Computed values

Ba3Sb2P in P-62m / HSE06 / theoretical band gap 0.84 eV
SrCrO4 in P21/c / DD-r²SCANH with spin-orbit coupling / theoretical band gap 5.67 eV; vs experiment: band gap 2.44 eV (powder, UV-visible diffuse reflectance)
Zn2Sn2As3P in C2 / r²SCAN+rVV10 / theoretical band gap 0.58 eV
Sr2ZrO4 in P42/ncm / an optimally tuned hybrid with spin-orbit coupling / theoretical band gap 5.73 eV
MnP-type iridium monosilicide in Pnma / r2SCAN / theoretical band gap 0.00 eV
Zn3BeS4 in I-42m / DD-RSH-CAM with spin-orbit coupling / theoretical band gap 4.65 eV
CaZn2Te3 in Cc / HSE06 / theoretical band gap 2.45 eV
Zn5Te4Se in P3m1 / HSE06 / theoretical band gap 1.51 eV